Within r2SCAN meta-GGA, the (11-20) face of ZnLi4N2 in R-3m, #166 (d_slab = 3.6 Å) is found to have a computed lowest direct band-gap energy E_dir of 1.409 eV.
Co2Fe7 in P-3m1, #164 was studied in r2SCAN+rVV10, where its density of states within about 0.2 eV of the Fermi energy equals 0.368 states/eV per atom, its electron spin polarization in an energy window around EF equals -32.47 % and its largest atomic spin magnetic moment equals 2.871 μ_B.
Within GGA-PBEsol, a (100) film of AuIn8Bi2 (about 8 Å thick (on the ordered crystal's own axes), with Ga for the outermost In) is found to have a computed E_gap of 0.00 eV.
Within DFT-LDA, a 2D form of ordered PbS0.5Te0.5 (remark: doubtful) is found to have an electron affinity (EA) of 3.47 eV.
Pt5AlSn in P4/mmm was studied in vdW-DF-cx, where its density of states within about 0.4 eV of the Fermi energy equals 0.516 states/eV per atom.
Within r2SCAN meta-GGA, the (001) face of Ni4Pd3Co2 in C2/m, #12 (d_slab = 22.0 Å) is found to have a surface energy γ of 2.02 J/m^2.
Within HISS, a 2D form of HgSe in Pnma, #62 (layer number N = 1) is found to have an ionization potential (IP) of 5.82 eV. As measured, HgSe (F-43m) has an ionisation energy of 5.8 eV (photoelectric threshold).
Within GGA-PBEsol, AlPt5Mg4 in P4/mmm, #123 is found to have an elastic constant C33 of 179.3 GPa, an elastic constant C44 of 85.77 GPa, an isotropic Poisson ratio (VRH) of 0.306, a longitudinal wave velocity of the polycrystalline aggregate of 4.381 km/s, an isotropic aggregate VS of 2.317 km/s and a Debye temperature from elastic constants of 311.6 K.
A slab cut parallel to the (100) plane of Ni5Pd7 (around 11 angstroms thick, outermost nickel swapped out for gold) was studied in r2SCAN meta-GGA, where its total magnetic moment per atom equals 0.48 Bohr magnetons per atom.
Bi2ZnCaBa in Cmc21, #36 was studied in GGA-PBEsol, where its compression modulus equals 35 GPa.
Within HSE06 hybrid DFT, the (11-20) face of Rh2Ir7 in P-31m, #162 (d_slab = 7.0 Å) (remark: doubtful) is found to have a density of states within about 0.2 eV of the Fermi energy of 0.872 states/eV per atom.
Within GGA-PBEsol, the (11-20) face of ZrHf3N3 in R3m, #160 (d_slab = 6.4 Å) is found to have an electron work function of 3.50 eV.
Substitutional P on the Se site (P_{Se}) (3-fold site) in gamma-Sr2GeSe4 (sublattice concentration 1/16) was studied in HISS, where its computed widest gap in the density of states around EF equals 1.741 eV, its computed HOMO-LUMO gap equals 1.741 eV, its total magnetic moment per cell equals 1 μ_B and its largest atomic spin magnetic moment equals 0.444 μ_B. When undoped Sr2GeSe4 (Ama2) is measured, the band gap is 2.0 eV (optical).
The (001) face of Pt4CaGe2 in P42/mnm, #136 (d_slab = 3.9 Å) was studied in GGA-PBEsol, where its electron work function equals 4.23 eV.
Within HISS, a slab cut parallel to the (110) plane of In4ZnCa (thickness t ≈ 13 Å (ordered-cell indices), Sr substitution at the outermost Ca sites) is found to have a computed E_gap of 0.00 eV.
Within DFT-LDA, Cu2Au2Ni3CoN2 in Fmmm, #69 (remark: doubtful: it includes the strain energy of another functional's geometry) is found to have a formation energy referenced to the P4/mmm phases of Ni2AuCuN and Co2AuCuN of 6.676 meV/atom.
Within r2SCAN+rVV10, Pb4O2SBr2 in C2/m is found to have a volume per atom of 25.2 A^3/atom.
A neutral N interstitial in W3CrCN3 in P3m1 (32-atom cell, from the pure elements) was studied in PET-OMat-S (machine-learned potential), where its formation enthalpy equals 2.87 eV.
Within PET-OMat-S (machine-learned potential), YScTe in P4/nmm is found to have a volume per atom of 25.2 A^3/atom.
The (10-10) surface of Ca3AuSn3Ge2 in P-62m (19.6 Å film) was studied in HISS, where its computed E_gap equals 0.00 eV.
Within HSE06 hybrid DFT, ScPd5In2 in I4/mmm is found to have a density of states within about 0.4 eV of the Fermi energy of 0.250 states/eV per atom.
Within HSE06 hybrid DFT, the (0001) face of CmCl3 in P63/m, #176 (d_slab = 6.2 Å) is found to have a total magnetic moment per atom of 1.75 Bohr magnetons per atom.
Within vdW-DF, substitutional W on the Ti site (W_{Ti}) (4-fold site) in NiTi2ZrSi4 in Pm, #6 (doped with 25% tungsten) is found to have a density of states within about 0.4 eV of the Fermi energy of 0.530 states/eV per atom.
Within GGA-PBEsol, the (010) face of CuYO3 in Pbcm, #57 (d_slab = 18.2 Å) is found to have a surface energy γ of 1.13 J/m^2.
Within r2SCAN meta-GGA, neutral Si on the Au site (Si_{Au}) in AuYLaSi3 in Fmmm, #69 (relative to the pure elements, supercell of 24 atoms) (remark: doubtful) is found to have a formation enthalpy of 1.42 eV.
HfLi2Au2Hg in Cm was studied in vdW-DF-cx (remark: doubtful: it includes the strain energy of another functional's geometry), where its formation energy referenced to the C2/m phases of HfAu4Hg and HfLi4Hg equals -220.1 meV/atom.
Within r2SCAN meta-GGA, Ge substituting for In in Rb2KInF6 in I4/m (1 in 4) is found to have a computed widest gap in the density of states around EF of 4.817 eV and a computed HOMO-LUMO gap of 0.661 eV.
The (100) surface of IrBiSb in P21/c (6.1 Å film) was studied in GGA-PBEsol, where its surface energy γ equals 0.91 J/m^2.
A neutral Pd vacancy (site 1 of 5) in Y3VPd12 in P4/mmm (32-atom cell, from the pure elements) was studied in r2SCAN meta-GGA, where its formation enthalpy equals 1.70 eV.
InRuMg2 in P63/mmc, #194 was studied in MACE-MPA-0 (machine-learned potential), where its volume per atom equals 19.9 A^3/atom.
Within PET-OMAD-S (machine-learned potential), Sc4AsSe4 in I4/m, #87 is found to have a compression modulus of 64 GPa.
Within r2SCAN meta-GGA, the (110) surface of RhZn in Pm-3m (6.3 Å film) is found to have an electron work function of 4.88 eV.